At the AM05 level, CsK2I3 (P-3m1, no. 164) shows a mean atomic volume of 50.1 Å³ per atom. At the MACE-MPA-0 (machine-learned potential) level, La2ScLuO6 (Pm) shows a mean atomic volume of 16.6 Å³ per atom. At the r2SCAN+D4 level, Zn3P2O8 (P-1, no. 2) shows a mean atomic volume of 11.0 Å³ per atom. In experiments on Zn3P2O8 (C2/c), the volume is 12.80 Å³/atom (diffraction). According to PBEsol, ZnTl3AsSe4 (P1, no. 1) (biaxial ε∥ = -1%, (001) plane) has a mean atomic volume of 27.8 Å³ per atom. At the r²SCAN level, KLi2LaI6 (R3) shows a mean atomic volume of 39.4 Å³ per atom. At the HISS level, CoPt3Ni2Si3 (Imm2, no. 44) (uniaxially strained by +0.5% along [001]) shows a mean atomic volume of 13.1 Å³ per atom. At the PET-OMat-S (machine-learned potential) level, Y2ZnSnO6 (C2/m, no. 12) (at p = 5 GPa) shows a mean atomic volume of 12.4 Å³ per atom. According to PET-OMat-S (machine-learned potential), Cu2HgZrS2Te2 (C2, no. 5) (uniaxially strained by -1.5% along [001]) has a mean atomic volume of 25.8 Å³ per atom. At the EAM (force field) level, Fe3Co2Ni (P-3m1, no. 164) shows a mean atomic volume of 11.4 Å³ per atom. According to r²SCAN, BiSbOS2 (Cmc2_1, no. 36) has a mean atomic volume of 22.3 Å³ per atom. At the r²SCAN level, LiSr2AuO4 (P4/mmm, no. 123) (biaxial ε∥ = +2%, (001) plane) shows a mean atomic volume of 14.4 Å³ per atom. At the r²SCAN level, Mn3Fe2Ni2 (R3m, no. 160) shows a mean atomic volume of 10.3 Å³ per atom. According to HSE06, BaIrO2 (Cmcm, no. 63) (biaxial ε∥ = -1%, (010) plane) has a mean atomic volume of 16.9 Å³ per atom. At the PBEsol level, Sc2ZrTaN4 (P2/m) (+0.75% uniaxial strain along [001]) shows a mean atomic volume of 11.1 Å³ per atom. According to HSE06, Ba2Sr4N3H3 (C2/m, no. 12) has a mean atomic volume of 20.7 Å³ per atom. At the r²SCAN level, Ta5W4Mo (P4/mmm) (+3% uniaxial strain along [110]) shows a mean atomic volume of 16.9 Å³ per atom. At the PBEsol level, In2Ga4PSb5 (Cm, no. 8) shows a mean atomic volume of 29.0 Å³ per atom. According to PET-OMAD-S (machine-learned potential), Ca4AgSnN2 (Amm2, no. 38) has a mean atomic volume of 20.5 Å³ per atom. According to r²SCAN, Nb7Ru (Im-3m, no. 229) (uniaxially strained by +1.5% along [001]) has a mean atomic volume of 17.3 Å³ per atom. According to r2SCAN+D3(BJ), Mo3ReS6Te2 (Imm2, no. 44) (biaxial ε∥ = -1.5%, (010) plane) has a mean atomic volume of 19.2 Å³ per atom. At the vdW-DF3-opt2 level, C16H20S2 (P-1, no. 2) (at p = 4 GPa) shows a mean atomic volume of 7.5 Å³ per atom. According to PET-OMat-S+D3(BJ) (machine-learned potential), Ba2Ca2Zn2AsPBi2 (Cm, no. 8) (at p = 6 GPa) has a mean atomic volume of 25.7 Å³ per atom. According to PET-OMat-S (machine-learned potential), Sc5Ni (C2/m, no. 12) (at p = 4 GPa) has a mean atomic volume of 20.4 Å³ per atom. According to r²SCAN, Rb2AuBi (Cmcm, no. 63) has a mean atomic volume of 39.8 Å³ per atom.